Computed values

CoI$_{3}$ (C2/m), uniaxially strained by +0.8% along [010]; r2SCAN+rVV10; cell volume per atom 31.2 A^3/atom
CGe$_{2}$Si$_{5}$ (P3m1); PET-MAD-S 1.6 (machine-learned potential); cell volume per atom 18.1 A^3/atom
Al$_{3}$Mg$_{4}$Rh$_{8}$Si (Pm$\bar{3}$m); r2SCAN+rVV10; cell volume per atom 13.5 A^3/atom
Hf2Pt2S3Se5 (P3m1), -2% uniaxial strain along [1-100]; PET-MAD-S 1.6+D3(BJ) (machine-learned potential); cell volume per atom 21.9 A^3/atom
TaWGe (P-62m); r2SCAN; cell volume per atom 16.0 A^3/atom
GaMnNi (P6$_{3}$/mmc); r2SCAN (remark: doubtful); cell volume per atom 13.0 A^3/atom
CHf$_{2}$Pd (Cmcm); SevenNet-l3i5 (machine-learned potential); cell volume per atom 15.6 A^3/atom
HfPt$_{5}$Y$_{4}$ (P4/mmm); r2SCAN; cell volume per atom 20.6 A^3/atom
C$_{23}$H$_{12}$F$_{3}$NO$_{6}$S$_{4}$ (P$\bar{1}$); rVV10; cell volume per atom 11.1 A^3/atom [experimental value: volume = 12.19 Å³/atom (300 K, diffraction)]
IrPbRhSc$_{3}$ (P4mm); PBEsol; cell volume per atom 18.8 A^3/atom
Cu$_{2}$HgPbSe$_{2}$Te$_{2}$ (C2); PET-MAD-S 1.6 (machine-learned potential); cell volume per atom 28.3 A^3/atom
Cu$_{2}$Ni (Cmmm); r2SCAN; cell volume per atom 11.1 A^3/atom
Fe$_{4}$Ni$_{2}$PdPt (Cmmm), at 10 GPa; PET-OMat-S (machine-learned potential); cell volume per atom 11.3 A^3/atom
CdHg$_{2}$S$_{2}$Se (R3m), under biaxial strain of -2.25% in the (0001) plane; r2SCAN+D4; cell volume per atom 26.1 A^3/atom
V2B (I4/mcm); r2SCAN; cell volume per atom 10.4 A^3/atom
Mn2Cu9Sb (P4/mmm); r2SCAN; cell volume per atom 13.2 A^3/atom
AgCoO$_{6}$Y$_{2}$ (R$\bar{3}$); PBEsol; cell volume per atom 11.6 A^3/atom
NbSSe (P$\bar{3}$m1), P$\bar{3}$m1 chemical order, 12% hetero-pairs; r2SCAN+D3(BJ); cell volume per atom 20.5 A^3/atom
Mg5HgSSe5 (R3); PET-OMAD-S (machine-learned potential); cell volume per atom 25.9 A^3/atom
Ge$_{4}$Pd$_{3}$ (C2/m); PBEsol; cell volume per atom 16.8 A^3/atom
Ge$_{2}$MoNb (P$\bar{6}$m2), at 5 GPa; MACE-MPA-0 (machine-learned potential) (remark: doubtful: it relaxed to a cell whose proportions differ from the given one's by over 8%); cell volume per atom 17.1 A^3/atom
IrMo$_{2}$NiSi$_{2}$ (F$\bar{4}$3m), at 2 GPa; PBEsol; cell volume per atom 15.1 A^3/atom
ordered HgSe$_{0.5}$Te$_{0.5}$ (R3m); Stillinger-Weber (force field); cell volume per atom 30.8 A^3/atom
Nb$_{2}$PtSe$_{6}$ (C2/m), at 1 GPa; r2SCAN+D3(BJ); cell volume per atom 21.4 A^3/atom